Computed values

As measured, BaO (Fm-3m) has an electronic permittivity of 3.83 and a refractive index of 1.9 (300 K, over 400-700 nm). We ran DFT-PBEsol on B8 barium oxide and found that its lowest optical phonon at the zone centre (negative if imaginary) is 81.78 cm⁻¹, its mean electronic relative permittivity is 4.663, its long-wavelength refractive index (mean over directions) is 2.159 and its birefringence (extraordinary less ordinary index) is 0.060.
When monoclinic K4SiCN4 in C2/m, #12 is calculated with DFT-PBEsol, the bulk modulus is 29 GPa.
We ran r2SCAN+D3(BJ)-ATM on tetragonal In5GaS8 in I-4, #82 (+2% uniaxial strain parallel to [110]) and found that its density of states within about 0.4 eV of the Fermi level is 0.245 states/eV per atom, its energy relative to the unstrained cell is 2.019 meV/atom and its uniaxial stress, positive in tension is 1.381 GPa.
We ran vdW-DF3-opt1 on tetragonal LaAuZnGa2 in I-4m2, #119 and found that its formation energy is -0.62 eV per atom.
When CaIrAu in Imma is calculated with LAK (remark: doubtful: it includes the strain energy of another functional's geometry), the formation energy is -0.48 eV per atom.
We ran RPA@r2SCAN on cubic W2GeSi in Fm-3m, #225 and found that its formation energy is 0.34 eV per atom.
When antiperovskite tetracobalt nitride (+1% uniaxial strain parallel to [111]) is calculated with PET-OMat-S (machine-learned potential), the lowest optical phonon at the zone centre (negative if imaginary) is 104.2 cm⁻¹.
We ran DFT (LDA) on rhombohedral La2NiSn in R3m, #160 and found that its formation energy is -0.47 eV per atom.
When monoclinic InAl3N2Sb2 in Cm, #8 is calculated with DFT (r2SCAN), the formation energy is -0.38 eV per atom.
We ran hybrid DFT (HSE06) on monoclinic HgGa2S2Se2 in C2, #5 (at 2 gigapascals) and found that its computed band gap is 2.24 eV.
When tetragonal Hf2ZrGeO8 in I-42m, #121 is calculated with HISS, the computed smallest direct gap is 7.023 eV.
When ε-Cu3Sn in Pmmn (-3.6% biaxial strain in the (010) plane) is calculated with hybrid DFT (HSE06) (remark: doubtful), the energy relative to the unstrained cell is 15.63 meV/atom.
We ran PET-OMat-S (machine-learned potential) on D019 Fe3Ga in P63/mmc, #194 (+0.8% uniaxial strain parallel to [0001]) and found that its lowest optical phonon at the zone centre (negative if imaginary) is 127.5 cm⁻¹.
When tetragonal Al2B3N5 in I-4m2, #119 (ε_biax = +2% in the (100) plane) is calculated with PET-MAD-S 1.6 (machine-learned potential), the volume is 7.8 Å³ per atom.
When monoclinic BaPbSe3 in C2/m, #12 is calculated with HSEsol, the volume is 32.9 Å³ per atom.
When CaMg2Se3 in P-3m1 is calculated with AK13, the hole mass (harmonic mean over directions) is 0.604 m_e.